1. scheelite-type CaZnF₄: G0W0@r2SCAN calculated G₀W₀ quasiparticle band gap 9.98 eV
2. ScInN₂ (No. 26): G0W0@r2SCAN calculated G₀W₀ quasiparticle band gap 2.78 eV
3. rutile SnO₂: G0W0@r2SCAN calculated G₀W₀ quasiparticle band gap 2.95 eV [observed: band gap 3.5 eV (n-type electrode)]
4. MgBe₂Te₃ (No. 36): G0W0@r2SCAN calculated G₀W₀ quasiparticle band gap 3.74 eV
5. Hg₃BeSe₄ (No. 121): G0W0@r2SCAN calculated G₀W₀ quasiparticle band gap 0.74 eV
6. thenardite-type Cd₂SiO₄: G0W0@r2SCAN calculated G₀W₀ quasiparticle band gap 3.84 eV
7. SrCa₄O₅ (No. 12): G0W0@r2SCAN calculated G₀W₀ quasiparticle band gap 6.28 eV
8. Cd₅Te₄S (No. 160): G0W0@r2SCAN calculated G₀W₀ quasiparticle band gap 1.36 eV
9. Cd4TeSe2S (I-42m), against: CdTe: G0W0@r2SCAN calculated G₀W₀ quasiparticle band gap 1.77 eV
10. Si(CN2)2 (Pn-3m): G0W0@r2SCAN calculated G₀W₀ quasiparticle band gap 6.99 eV
11. CaZn₂N₂ (No. 164): G0W0@r2SCAN calculated G₀W₀ quasiparticle band gap 2.01 eV [observed: band gap 1.9 eV (crystalline CaZn2N2, powder, 300 K, optical absorption)]
12. CdBe4Te5 (I-4m2): G0W0@r2SCAN calculated G₀W₀ quasiparticle band gap 2.92 eV
13. NaIn(SeO4)2 (C2/m): G0W0@r2SCAN calculated G₀W₀ quasiparticle band gap 5.74 eV
14. PbZrO4 (P2/c): G0W0@r2SCAN calculated G₀W₀ quasiparticle band gap 3.39 eV
15. Sb₂Se₂S (No. 62): G0W0@r2SCAN calculated G₀W₀ quasiparticle band gap 1.42 eV [observed: Sb2Se2S (alloy, Pnma): band gap 1.25 eV (nanostructure, optical absorption)]
16. Rb₂HgSe₂ (No. 55), atoms: as cut: G0W0@r2SCAN calculated G₀W₀ quasiparticle band gap 3.60 eV
17. Ga7AlO12 (P-1): G0W0@r2SCAN calculated G₀W₀ quasiparticle band gap 5.24 eV
18. Sr2TaO3N (Immm): G0W0@r2SCAN calculated G₀W₀ quasiparticle band gap 2.16 eV
19. Zn₈Se₇S (No. 216): G0W0@r2SCAN calculated G₀W₀ quasiparticle band gap 2.80 eV
20. α-AgSbS₂ (No. 15), against: InP: G0W0@r2SCAN calculated G₀W₀ quasiparticle band gap 2.03 eV [observed: band gap 1.7 eV (miargyrite)]
21. K₂AsP₂ (No. 70), against: InP: G0W0@r2SCAN calculated G₀W₀ quasiparticle band gap 2.08 eV
22. Ga₄GeSb₂Te (No. 121): G0W0@r2SCAN calculated G₀W₀ quasiparticle band gap 0.92 eV
23. Ba₂Ta₂O₇ (No. 63): G0W0@r2SCAN calculated G₀W₀ quasiparticle band gap 4.93 eV
24. Bi2GeO5 (Cmc21): G0W0@r2SCAN calculated G₀W₀ quasiparticle band gap 4.15 eV [observed: Bi2GeO5 (orthorhombic, Cmc21): optical gap 3.35 eV (powder, nanostructure, from absorption edge near 370 nm, nanosheet microflowers, UV-vis diffuse reflectance)]